Simulation summary

At the HSE06 level, orthorhombic Fe3PdB2 [Fmm2, no. 42] shows a ΔE_f of -0.10 eV/atom.
According to r2SCAN+D3(BJ), monoclinic Ca2Li2HfSe5 [C2/m, no. 12] has a ΔE_f of -1.81 eV/atom.
At the r2SCAN+rVV10 level, monoclinic ordered Na1.5Li0.5SrSe2 [Cm, no. 8] shows a ΔE_f of -1.70 eV/atom.
At the PBEsol level, rhombohedral K3YI6 [R-3, no. 148] shows a compression modulus of 11 GPa.
At the PBEsol level, rhombohedral AgTaCl6 [R-3, no. 148] shows a minimum optical phonon frequency ω_min at the Γ point (imaginary modes negative) of 46.92 cm-1, an orientationally averaged electronic relative permittivity ε_r,∞ of 5.196 and a polarization-averaged long-wavelength refractive index of 2.280.
According to HSE06, triclinic copper(II) orthovanadate (Cu3V2O8) [P-1, no. 2] has a largest on-site spin moment of 0.761 Bohr magnetons.
According to r2SCAN, FeTaF6 [Fm-3m] (+2% uniaxial strain along [001]) has a density of 4.426 g cm⁻³, an average nearest-neighbor distance ⟨d_NN⟩ of 1.970 Å, a minimum first-shell distance around Ta of 1.951 Å, a maximum distance from Ta to its first-shell neighbors of 1.965 Å and an average strain perpendicular to the loading direction of -0.162 %.
According to PBEsol, orthorhombic TiMoAl2 [Imm2, no. 44] has a DOS within ~0.2 eV of E_F of 0.716 states/eV per atom, a Fermi-surface average of v_F of 2.619 10⁵ m/s, a polycrystalline shear modulus in the Voigt-Reuss-Hill approximation of 57.53 GPa, a Hill-averaged Young's modulus of 152.7 GPa, a direction-averaged Drude plasma frequency of 3.300 eV and a (ρλ)_avg over directions of 16.26 10⁻¹⁶ Ω m².
At the PBEsol level, monoclinic Ag2Au2Al [C2/m, no. 12] shows a ΔE_f of -0.20 eV/atom.
According to r2SCAN, trigonal SrCa2As2 [P-3m1, no. 164] (+2.4% biaxial strain parallel to (0001)) has a lattice parameter a of 4.926 Å, a lattice parameter c of 7.417 Å, a density of 3.384 g cm⁻³, an average nearest-neighbor distance ⟨d_NN⟩ of 3.034 Å, a minimum first-shell distance around Ca of 2.951 Å and a maximum distance from Ca to its first-shell neighbors of 3.032 Å.
According to r2SCAN, pyrite palladium diselenide has a cell volume per atom of 20.3 Å3/atom. As measured, PdSe2 (Pbca) has a volume of 21.20 Å³/atom (diffraction).
At the PET-OMAD-S+D3(BJ) (machine-learned potential) level, orthorhombic chlorine (Cl) [Cmce, no. 64] (pressurized to 4 GPa) shows a cell volume per atom of 19.9 Å3/atom. As measured, Cl (Cmce) at ambient pressure has a volume of 27.53 Å³/atom (22 K, diffraction).
According to OFR2, tetragonal iron disilicide (FeSi2) [I4/mcm, no. 140] (remark: not the ground state) has a DOS within ~0.2 eV of E_F of 0.362 states/eV per atom, a spin polarization P close to the Fermi level of -19.95 % and a largest on-site spin moment of 1.094 Bohr magnetons.
According to PBEsol, RuPd5 [P-62m] (-1.5% uniaxial strain along [11-20]) has a minimum optical phonon frequency ω_min at the Γ point (imaginary modes negative) of 95.73 cm-1.
At the vdW-DF3-opt1 level, Cu2In2SeSTe2 [C2] shows a cell volume per atom of 26.1 Å3/atom.
At the PBEsol level, FeC2 [Immm] shows a density of 5.941 g cm⁻³, an average nearest-neighbor distance ⟨d_NN⟩ of 1.564 Å, a lattice parameter a of 2.539 Å, a cell length b of 4.079 Å, a lattice parameter c of 4.311 Å and an average distance from the C site to the atoms in its nearest-neighbour shell of 1.376 Å.